Computed values

crystal & space group & case & experimental value & theory & result \\
\hline
W$_{4}$CoP & P4/mcc & - & - & DFT-PBE & average DOS within approximately ±0.4 eV of the Fermi level 0.506 states/eV per atom \\
Mg$_{3}$ScAg$_{4}$ & P4/mmm & P4/mmm site ordering, fraction of unlike pairs = 50% & - & r2SCAN+rVV10 & average DOS within approximately ±0.4 eV of the Fermi level 0.426 states/eV per atom \\
ZrCo$_{6}$Ge$_{6}$ & P6/mmm & biaxial ε$_{∥}$ = +3%, (0001) plane & - & PW91 & average DOS within approximately ±0.4 eV of the Fermi level 0.782 states/eV per atom \\
AgCu$_{5}$Al$_{6}$ & Pmmm & - & - & DFT-PBEsol & average DOS within approximately ±0.4 eV of the Fermi level 0.269 states/eV per atom \\
MnTe2 & Pa-3 & - & ordered moment = 4.28 μB (for Mn, at 4 K) & DFT-r2SCAN & average DOS within approximately ±0.4 eV of the Fermi level 0.241 states/eV per atom; spin polarisation of the electronic states near the Fermi level -20.27 %; maximum spin magnetic moment on a single atom 4.418 μB \\
AuAg$_{9}$In$_{2}$ & Cmmm & +0.8% [100] uniaxial strain & - & DFT-PBEsol & average DOS within approximately ±0.4 eV of the Fermi level 0.292 states/eV per atom; uniaxial stress (tension positive) 0.914 GPa \\
Ti$_{3}$WCo$_{8}$ & R3m & - & - & DFT-PBEsol & average DOS within approximately ±0.4 eV of the Fermi level 1.468 states/eV per atom \\
Ti$_{6}$Co$_{3}$Al$_{7}$ & Pmm2 & P = 15 GPa & - & DFT-PBEsol & average DOS within approximately ±0.4 eV of the Fermi level 0.842 states/eV per atom; maximum spin magnetic moment on a single atom 0.001 μB \\
Mg$_{2}$NiCd$_{2}$Zn & F222 & - & - & vdW-DF2 & average DOS within approximately ±0.4 eV of the Fermi level 0.340 states/eV per atom \\
Pb6C5Ge & Pmm2 & - & - & DFT-PBEsol & average DOS within approximately ±0.4 eV of the Fermi level 0.117 states/eV per atom \\
Co$_{2}$Ni$_{6}$Si$_{3}$Ge & P3m1 & P = 10 GPa & - & DFT-PBEsol & average DOS within approximately ±0.4 eV of the Fermi level 0.598 states/eV per atom \\
Hf$_{3}$Ti$_{2}$Ge$_{3}$ & P6$_{3}$/mcm & - & - & revTPSS & average DOS within approximately ±0.4 eV of the Fermi level 0.540 states/eV per atom \\